Simulation summary

CrMnLiF6 (P42nm) by r2SCAN+U → volume 11.5 Å3/atom
InHoH (P4/mmm) by r2SCAN → volume 17.7 Å3/atom
CoAgF3 (Cmmm) by r2SCAN+U → volume 12.3 Å3/atom
Cu4Ni7Mn5Ge4 (C2) by r2SCAN → volume 12.2 Å3/atom
Au2RbPS4 (I222) by r2SCAN → volume 26.5 Å3/atom
BeBaGeO4 (Cm) by r2SCAN → volume 14.4 Å3/atom
BiTa7O19 (P-6c2) by r2SCAN+rVV10 → volume 12.4 Å3/atom; vs observed: volume 12.43 Å³/atom (diffraction)
AuBe5 (F-43m) by PBE → volume 9.5 Å3/atom; vs observed: volume 9.44 Å³/atom (diffraction)